Calculated properties

GFN1-xTB (tight binding) gives ordered BiTe0.5Se0.5 (P3m1) a bulk modulus B_0 of 73 GPa.

LDA predicts that zinc blende BP (-1.5% uniaxial strain parallel to [111]) has a calculated band-gap energy of 1.02 eV. When unstrained BP (F-43m) is measured, the band gap is 2.0 eV (298 K).

PBEsol predicts that CsCl-type MgPd (Pm-3m) (+2% uniaxial strain parallel to [001]) has a volume per atom of 15.5 Å³/atom. In the lab, unstrained MgPd (Pm-3m) shows a volume of 15.19 Å³/atom (diffraction).

PBE gives ordered Cd0.5Zn0.5Ga2O4 (C2/m) ((001) biaxial strain, ε = +0.5%) a maximum distance from Zn to its first-shell neighbors of 2.195 Å and a relative change in the (001) interplanar spacing of -0.390 %.

MACE-MPA-0 (machine-learned potential) gives TiNbC2 (P4/mmm) (pressurized to 1.5 GPa) a lowest zone-center optical phonon frequency (negative if imaginary) of 214.1 cm^-1.

optB88-vdW gives MoPBr (P-6m2) a volume per atom of 19.2 Å³/atom.

r²SCAN predicts that a sheet of CPH6F has a lattice constant a of 5.250 Å and a thickness d from the bottommost to the topmost atom of 2.543 Å.

r²SCAN predicts that In (R-3m) has a volume per atom of 26.9 Å³/atom. Measurements on In (I4/mmm) find a volume of 26.02 Å³/atom (diffraction).

MACE-MPA-0 (machine-learned potential) predicts that BaSnO2S (P4/mmm) has a volume per atom of 18.6 Å³/atom.

LDA predicts that TaRuIrCo (Pmmm) (-0.8% uniaxial strain parallel to [100]) has a volume per atom of 13.4 Å³/atom.

PET-OMAD-S (machine-learned potential) gives ordered AlAs0.75Sb0.25 (Cm) a volume per atom of 24.3 Å³/atom.

PBEsol gives Ga2AlP2As (P3m1) a volume per atom of 21.0 Å³/atom.

revPBE gives ZnAl2S4 (Fd-3m) a calculated direct gap E_g,dir of 2.532 eV.

r²SCAN gives ScAlIn2O6 (R3) a m_e* of 0.34 m₀.

r²SCAN gives ZrSnGeSi3N8 (R3m) (+1.2% uniaxial strain parallel to [0001]) a hole effective mass m_h* harmonically averaged over directions of 0.435 m₀, a strain energy of 1.459 meV atom⁻¹ and an applied uniaxial stress (σ > 0 for tension) of 3.948 GPa.

PBEsol predicts that CsKAgBiBr6 (F-43m) (+2.25% biaxial strain in the (110) plane, other dimensions held) has a nearest-neighbor distance averaged over all atoms of 3.031 Å, a shortest center-to-vertex distance in the K coordination polyhedron of 3.944 Å and a maximum distance from K to its first-shell neighbors of 4.032 Å.